| Formula | Space group | System | measured | Method | Remark | Largest local magnetic moment (spin contribution) [μB] |
|---|---|---|---|---|---|---|
| TiMnSe4 | C2/m | - | - | DFT-HSE06 | - | 3.719 |
| rhombohedral Cs2Cu3SnF12 | R-3m | - | Cs2Cu3SnF12 (monoclinic low-temperature phase, P21/c): ordered moment 0.52 μB (for Cu, 10 K, neutron powder diffraction) | DFT-r2SCAN | not the ground state | 0.796 |
| KGeVCl6 | P312 | - | - | TASK | - | 2.314 |
| monoclinic CuRuBr6 | C2/m | - | - | r²SCAN+D3(BJ) | - | 1.330 |
| perovskite YTiO3 | - | - | ordered moment 0.77 μB (powder, for Ti, low temperature, neutron diffraction) | DFT-HSE06 | - | 0.727 |
| Cs2CrF6 | Fm-3m | - | - | r²SCAN+rVV10 | - | 1.782 |
| trigonal CaIr2O6(10-11) surface | P-31m | 6.6 Å film | - | MVS | - | 1.122 |
| PtFeO2 | - | (11-20)-cut slab, about 8 Å thick (on the ordered crystal's own axes), with Co for the outermost Fe | - | HSE03 | - | 2.476 |